We ran r²SCANh on barium calcium tin oxide (Ba8CaSn7O16) [P1, No. 1] and found that its V/N is 19.6 A^3/atom.
When Cs24Cr7O25(TeO3) [P1, No. 1] is calculated with DFT-HSE06, the computed VBM–CBM gap is 2.81 eV.
When the (10-1) surface of palladium telluride (Pd5Te6) [C2/m, No. 12] is calculated with DFT-r2SCAN, the γ_surf is 0.36 J m⁻².
We ran DFT-r2SCAN on the (111) surface of silver palladium telluride (AgPd5Te8) [F-43m, No. 216] and found that its γ_surf is 0.39 J m⁻².
When intermetallic La4Rh7Bi6 [Im-3m, No. 229] is calculated with DFT-r2SCAN, the bulk elastic modulus is 104 GPa.
We ran DD-RSH-CAM on scandium vanadium oxide (ScVO4) [P2/c, No. 13] and found that its computed minimum direct energy gap less the fundamental gap with the dielectric-dependent range-separated hybrid DD-RSH-CAM is 0.19 eV.
When the neutral Va_C defect in ordered Ta0.2Nb0.8C [Immm, No. 71] is calculated with r²SCAN with the RPA's correction, the V_C formation energy (RPA-corrected) is 0.26 eV.
We ran the study of a defect (r²SCAN, against HSE06's band edges) on the Mg_i defect in Ga4SiO8 [C2/m, No. 12] and found that its E_f(defect) at EF = (EV + EC)/2 for the most favorable chemical potentials is -0.37 eV and its energy to form the interstitial from its elemental reservoir at a mid-gap Fermi level is -3.33 eV.
We ran r²SCAN+U on Y7BiMn8Te8O48 [P-1, No. 2] and found that its theoretical density is 5.63 g/cm³ and its E_compound − E_competing phases is 2 meV atom⁻¹.
When ordered Ta0.5Nb0.5O2 [C2/c, No. 15] is calculated with DFT-HSE06, the V/N is 11.5 A^3/atom.
When the neutral Va_Se defect in bismuth scandium selenide (BiSc6Se3) [P21/m, No. 11] (Se-rich) is calculated with DFT-r2SCAN, the defect formation energy is 3.69 eV.
We ran DFT-r2SCAN on K2NaFeO3 [P-1] and found that its shear modulus G is 19 GPa and its Young's modulus E is 50 GPa.
When Hf12Sn3NbO32 [P1] is calculated with DFT-HSE06, the computed VBM–CBM gap is 1.97 eV.
We ran r²SCAN+rVV10 on La2Bi [I4/mmm] and found that its total magnetic moment per atom is 0.31 μB per atom.
We ran DFT-r2SCAN on rocksalt ZnO and found that its theoretical density is 6.96 g/cm³ and its crystal binding energy relative to isolated atoms is 3.69 eV atom⁻¹. Measurements on it find a density of 6.91 g/cm³ (rock salt). Measurements on ZnO (wurtzite, P63mc) find a cohesive energy of 3.76 eV per atom.
When thallium neodymium telluride (TlNdTe2) [R-3m, No. 166] is calculated with DFT-r2SCAN, the electronic contribution to the dielectric constant from r2SCAN is 9.11.
When ordered Ga1.9375Al0.0625O3 [R3, No. 146] is calculated with B3LYP, the total magnetic moment per atom is 0.00 μB per atom.
We ran DFT-r2SCAN on tantalum tungsten boride (TaWB2) [Amm2, No. 38] and found that its bulk elastic modulus is 330 GPa. When Ta0.5W0.5B (alloy, Cmcm) is measured, the bulk modulus is 337 GPa (radial X-ray diffraction in a diamond-anvil cell).
When titanium osmium silicide (TiOsSi) [Ima2, No. 46] is calculated with DFT-r2SCAN, the total magnetic moment per atom is 0.00 μB per atom.
We ran r²SCAN+rVV10 on Ni2CrTe3 [P21/m] and found that its theoretical density is 6.91 g/cm³, its E_compound − E_competing phases is 54 meV atom⁻¹, its crystal binding energy relative to isolated atoms is 3.72 eV atom⁻¹ and its DOS(EF) is 0.41 per eV per atom.
When the (10-11) surface of WC-type ZrSe [P-6m2, No. 187] is calculated with r²SCAN+rVV10, the γ_surf is 1.65 J m⁻².
When iron aluminum silicide (Fe3AlSi2) [P4/mmm, No. 123] is calculated with DFT-r2SCAN, the theoretical density is 6.60 g/cm³, the E_compound − E_competing phases is 18 meV atom⁻¹, the crystal binding energy relative to isolated atoms is 4.76 eV atom⁻¹ and the DOS(EF) is 0.52 per eV per atom.
When iron gallium germanide (Fe5Ga3Ge2) [Cmcm, No. 63] is calculated with DFT-r2SCAN, the V/N is 13.8 A^3/atom.
We ran r²SCAN+rVV10 on the (114) surface of Sr3Zn4Ge4 [Immm] and found that its γ_surf is 0.94 J m⁻².